{"formula": "hexagonal Ta5Sb", "sg": "P-62m", "xc": "SevenNet-l3i5 (machine-learned potential)", "remark": "without LO-TO splitting", "highest zone-center phonon [cm-1]": 165}
{"formula": "orthorhombic Y2Sc2BiS3", "sg": "Cmmm", "xc": "PET-MAD-S 1.6 (machine-learned potential)", "remark": "without LO-TO splitting", "highest zone-center phonon [cm-1]": 318}
{"formula": "YHfPt6", "sg": "P4/mmm", "xc": "MACE-MPA-0 (machine-learned potential)", "remark": "without LO-TO splitting", "highest zone-center phonon [cm-1]": 191}
{"formula": "tetragonal Ba2CoCuN", "sg": "P4/mmm", "xc": "PET-OMat-S (machine-learned potential)", "remark": "without LO-TO splitting", "highest zone-center phonon [cm-1]": 744}
{"formula": "orthorhombic Pt3AgCu2Al2", "sg": "Pmmm", "xc": "EAM (force field)", "remark": "doubtful: it relaxed to a cell whose proportions differ from the given one's by over 8%; without LO-TO splitting", "highest zone-center phonon [cm-1]": 299}
{"formula": "tetragonal Ca2PdH4", "sg": "I4/mmm", "xc": "LDA", "remark": "without LO-TO splitting", "highest zone-center phonon [cm-1]": 1803}
{"formula": "trigonal Al3Ga3P2As4", "sg": "P3m1", "xc": "GFN1-xTB (tight binding)", "remark": "without LO-TO splitting", "highest zone-center phonon [cm-1]": 392}
{"formula": "Ti6CrAl5", "sg": "P2/m", "xc": "MACE-MPA-0 (machine-learned potential)", "remark": "without LO-TO splitting", "highest zone-center phonon [cm-1]": 330}
{"formula": "rhombohedral S", "sg": "R-3", "case": "at 1.5 GPa", "xc": "HSE06+D3", "remark": "without LO-TO splitting", "highest zone-center phonon [cm-1]": 497, "lab value": "S (R-3) at ambient pressure: highest zone-centre phonon = 471 cm⁻¹ (183 K, Raman)"}
{"formula": "Y3Se2S2", "sg": "C2/m", "xc": "MACE-MPA-0 (machine-learned potential)", "remark": "without LO-TO splitting", "highest zone-center phonon [cm-1]": 269}
{"formula": "tetragonal Sr3HfTiO7", "sg": "I4mm", "xc": "SevenNet-0 (machine-learned potential)", "remark": "without LO-TO splitting", "highest zone-center phonon [cm-1]": 695}
{"formula": "tetragonal Rh2AgCu3", "sg": "P4/mmm", "xc": "HSE06", "remark": "doubtful; without LO-TO splitting", "highest zone-center phonon [cm-1]": 228}
{"formula": "monoclinic C6Cl4BrNO", "sg": "P21", "xc": "r2SCAN+D3(BJ)-ATM", "remark": "without LO-TO splitting", "highest zone-center phonon [cm-1]": 1584}
{"formula": "rhombohedral Cd2GaBiO6", "sg": "R3", "xc": "vdW-DF2", "remark": "without LO-TO splitting", "highest zone-center phonon [cm-1]": 527}
{"formula": "tetragonal CaZn2O3", "sg": "I-4m2", "xc": "MACE-MPA-0 (machine-learned potential)", "remark": "without LO-TO splitting", "highest zone-center phonon [cm-1]": 469}
{"formula": "monoclinic In4GaAlSb6", "sg": "Cm", "xc": "PET-MAD-S 1.6 (machine-learned potential)", "remark": "without LO-TO splitting", "highest zone-center phonon [cm-1]": 296}
{"formula": "YSb2O4Cl", "sg": "P4/mmm", "xc": "SevenNet-l3i5 (machine-learned potential)", "remark": "without LO-TO splitting", "highest zone-center phonon [cm-1]": 513}
{"formula": "orthorhombic Sc3Pt2Ga", "sg": "Immm", "xc": "SevenNet-0 (machine-learned potential)", "remark": "without LO-TO splitting", "highest zone-center phonon [cm-1]": 238}
{"formula": "tetragonal MnPtGa2", "sg": "P4/mmm", "xc": "MACE-MPA-0 (machine-learned potential)", "remark": "not the ground state; without LO-TO splitting", "highest zone-center phonon [cm-1]": 188}
{"formula": "tetragonal NiPd2Co", "sg": "I4/mmm", "xc": "PET-OMat-S (machine-learned potential)", "remark": "without LO-TO splitting", "highest zone-center phonon [cm-1]": 227}
{"formula": "Al2PoTe2", "sg": "Imm2", "xc": "optB88-vdW", "remark": "without LO-TO splitting", "highest zone-center phonon [cm-1]": 322}
{"formula": "trigonal Fe2Rh3Ge", "sg": "P-3m1", "xc": "SevenNet-l3i5 (machine-learned potential)", "remark": "without LO-TO splitting", "highest zone-center phonon [cm-1]": 232}
{"formula": "orthorhombic W4IrRh3", "sg": "Fmm2", "xc": "PET-OMat-S (machine-learned potential)", "remark": "without LO-TO splitting", "highest zone-center phonon [cm-1]": 236}
{"formula": "tetragonal CaRhPdGe2", "sg": "I-4m2", "xc": "HSE06", "remark": "without LO-TO splitting", "highest zone-center phonon [cm-1]": 242}
{"formula": "tetragonal HfTiPd2Ge4", "sg": "P4mm", "xc": "HSE06", "remark": "without LO-TO splitting", "highest zone-center phonon [cm-1]": 242}
{"formula": "triclinic C4H5BrN2O", "sg": "P-1", "case": "P = 2 GPa", "xc": "PET-MAD-S 1.6+D3(BJ) (machine-learned potential)", "remark": "without LO-TO splitting", "highest zone-center phonon [cm-1]": 3616}
{"formula": "tetragonal TiCr2Ag9", "sg": "P4/mmm", "xc": "MACE-MPA-0 (machine-learned potential)", "remark": "without LO-TO splitting", "highest zone-center phonon [cm-1]": 165}
{"formula": "Hg2SSe", "sg": "P3m1", "xc": "Stillinger-Weber (force field)", "remark": "without LO-TO splitting", "highest zone-center phonon [cm-1]": 339}
{"formula": "tetragonal Hf3Mo4", "sg": "I4/mmm", "xc": "PET-MAD-S 1.6 (machine-learned potential)", "remark": "without LO-TO splitting", "highest zone-center phonon [cm-1]": 235}
{"formula": "Rh3Cd2In", "sg": "P4/mmm", "xc": "HSE06", "remark": "without LO-TO splitting", "highest zone-center phonon [cm-1]": 193}
{"formula": "tetragonal TaNbSe5", "sg": "P4/nmm", "xc": "PBEsol", "remark": "without LO-TO splitting", "highest zone-center phonon [cm-1]": 331}
{"formula": "monoclinic InLaAu2Zn2", "sg": "C2/m", "xc": "SevenNet-l3i5 (machine-learned potential)", "remark": "without LO-TO splitting", "highest zone-center phonon [cm-1]": 147}